{"formula": "In₆AlAs₆P", "sg": "R3m", "xc": "SOGGA", "mean atomic volume [Å^3/atom]": 26.7}
{"formula": "Co3GaAl2", "sg": "P4/mmm", "xc": "N12", "optical reflectance for 589 nm light [%]": 49.95, "index of refraction at 589 nm": 2.700, "imaginary part of the refractive index at 589 nm": 2.809, "index of refraction at 193 nm": 2.502, "imaginary part of the refractive index at 193 nm": 2.556}
{"formula": "Al4GaNP4", "sg": "Imm2", "case": "-2% uniaxial strain along [001]", "xc": "PBEsol", "directionally averaged hole effective mass (harmonic mean) [m_0]": 0.455, "E(ε) − E(0) [meV/atom]": 1.855, "applied uniaxial stress (σ > 0 for tension) [GPa]": -1.572}
{"formula": "TiAlO₃", "sg": "Pnma", "xc": "SCAN", "remark": "doubtful: it includes the strain energy of another functional's geometry", "ΔE_f [eV/atom]": -3.22}
{"formula": "SrCuInS₃", "sg": "Cmcm", "xc": "HSE06", "calculated min. direct gap [eV]": 1.610}
{"formula": "K2PbMo2O8", "sg": "R-3m", "xc": "revTPSS", "directionally averaged hole effective mass (harmonic mean) [m_0]": 0.995}
{"formula": "NiTiO₃", "sg": "R3", "xc": "rigid-ion Morse (force field)", "lowest zone-center optical phonon frequency (negative if imaginary) [cm⁻¹]": 48.24}
{"formula": "Mo₃Ru₃Ga₂", "sg": "R3m", "xc": "r2SCAN+SOC", "ΔE_f [eV/atom]": -0.16}
{"formula": "Cs₂PdF₃Br", "sg": "Amm2", "case": "-2.25% biaxial strain parallel to (001), zero out-of-plane strain", "xc": "HSE06", "calculated min. direct gap [eV]": 3.397, "E(ε) − E(0) [meV/atom]": 4.891, "average in-plane stress (tensile positive) [GPa]": -1.125}
{"formula": "Ni2Pd4Cu3In3", "sg": "P3m1", "xc": "PBEsol", "mean atomic volume [Å^3/atom]": 14.4}
{"formula": "C₃H₅NS₂", "sg": "P1̄", "xc": "MACE-MPA-0+D3(BJ) (machine-learned potential)", "mean atomic volume [Å^3/atom]": 11.5, "experiment": "volume 11.34 Å³/atom (120 K, diffraction)"}
{"formula": "C₄H₁₂CuN₂O₆", "sg": "C2/c", "xc": "AM05+SOC", "max. atomic spin moment m_s [Bohr magnetons]": 0.564, "largest magnitude of the atomic orbital moment μ_L [Bohr magnetons]": 0.053}
{"formula": "wolframite InTaO4", "sg": "P2/c", "case": "+2% biaxial strain in the (010) plane", "xc": "PBEsol", "remark": "doubtful", "directionally averaged hole effective mass (harmonic mean) [m_0]": 4.089}
{"formula": "BaBi₂O₄", "sg": "R3̄m", "xc": "TASK", "directionally averaged hole effective mass (harmonic mean) [m_0]": 1.218}
{"formula": "MnAl₂GeO₆", "sg": "R3", "xc": "HSE06", "incompressibility [GPa]": 222}
{"formula": "Na₂InAlS₄", "sg": "I4̄", "xc": "HSE06", "ΔE_f [eV/atom]": -1.16}